r2SCAN+D3(BJ) gives a neutral Ge vacancy in Y2GeI2 (space group R-3m) (35-atom cell) a calculated widest gap near the Fermi level of 0.520 eV and a calculated gap between filled and empty levels of 0.000 eV.
PBE0 gives P(S) (site 4 of 4) in magnesium sulfide (space group P6₃mc) (1 out of 24) a calculated widest gap near the Fermi level of 2.967 eV, a calculated gap between filled and empty levels of 0.000 eV, a net spin moment of the cell of 1 μB and a largest spin moment on one atom of 0.321 μB.
hybrid DFT (HSE06) predicts that As substituting for Te (next to 3 Bi and 3 Sb) in a sheet of GeBiSbTe4 (25% As) has a calculated widest gap near the Fermi level of 0.789 eV and a calculated gap between filled and empty levels of 0.000 eV.
HSE03 predicts that a neutral Sc vacancy (site 1 of 2) in Sc2InGaO6 (space group R3) (40-atom cell) has a calculated widest gap near the Fermi level of 3.762 eV, a calculated gap between filled and empty levels of 0.445 eV, a net spin moment of the cell of 3 μB and a largest spin moment on one atom of 0.618 μB.
DFT (r2SCAN) gives neutral Geᵢ in alpha-quartz germanium dioxide (space group P3₂21) (cell size N_atoms = 27) a calculated widest gap near the Fermi level of 2.026 eV and a calculated gap between filled and empty levels of 2.026 eV. Experiment gives undoped GeO2 (hexagonal, quartz type, P3121) a band gap of 6.6 eV.
DFT (PBEsol) gives C(N) (next to 1 Ge and 2 Si) in GeSi₅N₈ (space group I4̄) (1 out of 16) a calculated widest gap near the Fermi level of 2.184 eV and a calculated gap between filled and empty levels of 0.751 eV.
RPBE+D3 predicts that S(As) (next to 2 Al and 2 Ga) in Al₂GaAs₃ (space group I4̄m2) (dopant: S, 6.67%) has a calculated widest gap near the Fermi level of 1.156 eV and a calculated gap between filled and empty levels of 0.000 eV.
HSE06@PBE predicts that N(O) (next to 1 Nb) in B-niobium pentoxide (space group C2/c) (1 out of 20) (remark: doubtful) has a calculated widest gap near the Fermi level of 1.866 eV. Experimentally, undoped Nb2O5 (phase not stated) has a band gap of 3.48 eV.
hybrid DFT (HSE06) predicts that Ge substituting for P in HfPN3 (space group Amm2) (1 in 6) has a calculated widest gap near the Fermi level of 2.015 eV and a calculated gap between filled and empty levels of 0.000 eV.
DFT (PBEsol) gives F substituting for O (site 1 of 4) in MgO (space group R-3m) (4.17% F) a calculated widest gap near the Fermi level of 3.486 eV and a calculated gap between filled and empty levels of 0.000 eV. As measured, undoped MgO (rock salt, Fm-3m) has a band gap of 7.7 eV.
DFT (LDA) predicts that Ti₃HfO₈ (space group C222) has a calculated widest gap near the Fermi level of 2.272 eV and a calculated gap between filled and empty levels of 2.272 eV.
hybrid DFT (HSE06) predicts that rutile titanium dioxide has a calculated widest gap near the Fermi level of 3.315 eV and a calculated gap between filled and empty levels of 3.315 eV. Experimentally, it has a band gap of 3.0 eV (rutile, bulk).
DFT (LDA) gives Ta(W) (site 3 of 3) in MoW₃SSe₇ (space group P3m1) (1 out of 9) a calculated widest gap near the Fermi level of 0.442 eV and a calculated gap between filled and empty levels of 0.000 eV.
hybrid DFT (HSE06) predicts that 4H-SnS2 (space group P63mc) has a calculated widest gap near the Fermi level of 1.955 eV and a calculated gap between filled and empty levels of 1.955 eV. In experiments on it, the band gap is 2.22 eV (4-layer polytype, optical absorption).
HSEsol predicts that SnSi₄C₅ (space group P3m1) has a calculated widest gap near the Fermi level of 1.479 eV and a calculated gap between filled and empty levels of 1.479 eV.
B3LYP predicts that C(N) (site 1 of 4) in InSc₅N₆ (space group Cmmm) (1 out of 12) has a calculated widest gap near the Fermi level of 0.559 eV and a calculated gap between filled and empty levels of 0.000 eV.
DFT (LDA) gives Sb(Ge) in GeSi₃O₈ (space group Immm) (1 out of 4) a calculated widest gap near the Fermi level of 2.311 eV and a calculated gap between filled and empty levels of 0.000 eV.
hybrid DFT (HSE06) gives lithium tantalate (space group Cmcm) a calculated widest gap near the Fermi level of 5.261 eV and a calculated gap between filled and empty levels of 5.261 eV. Experimentally, LiTaO3 (R3c) has a band gap of 4.7 eV.
r2SCAN0 predicts that neutral V(Al) in aluminum sulfide (space group R3̄c) (cell size N_atoms = 30) (remark: doubtful: the moment doesn't fit the electron count, so bands are partly filled on this k-mesh) has a calculated widest gap near the Fermi level of 2.825 eV, a calculated gap between filled and empty levels of 0.000 eV, a net spin moment of the cell of 2 μB and a largest spin moment on one atom of 0.299 μB. Experimentally, undoped Al2S3 (wurtzite) has a band gap of 4.1 eV (298 K).
hybrid DFT (HSE06) gives neutral V(Se) in stannite copper cadmium germanium selenide (cell size N_atoms = 32) a calculated widest gap near the Fermi level of 1.052 eV and a calculated gap between filled and empty levels of 1.052 eV. In experiments on undoped Cu2CdGeSe4 (α, stannite type, I-42m), the band gap is 1.2 eV.
DFT (PBE) predicts that a neutral Zn vacancy in MgZnO2 (space group R-3m) (28-atom cell) has a calculated widest gap near the Fermi level of 2.773 eV and a calculated gap between filled and empty levels of 0.000 eV. When Mg0.5Zn0.5O (alloy) is measured, the band gap is 4.5 eV (film).
DFT (LDA) predicts that neutral V(Mo) in MoWSe₄ (space group P6̄m2) (cell size N_atoms = 24) has a calculated widest gap near the Fermi level of 0.238 eV and a calculated gap between filled and empty levels of 0.000 eV. In experiments on Mo0.5W0.5Se2 (monolayer, P63/mmc), the optical gap is 1.57 eV (monolayer, 300 K, photoluminescence).
B3LYP gives neutral V(O) (site 5 of 6) in α-Bi₂SeO₅ (cell size N_atoms = 32) a calculated widest gap near the Fermi level of 3.180 eV and a calculated gap between filled and empty levels of 3.180 eV.
PBEsol0 gives Ga₄P₃As (space group Amm2) a calculated widest gap near the Fermi level of 2.614 eV and a calculated gap between filled and empty levels of 2.614 eV. Experiment gives GaP0.75As0.25 (alloy, F-43m) a band gap of 2.12 eV (300 K, indirect, single-crystal epitaxial film, optical measurement).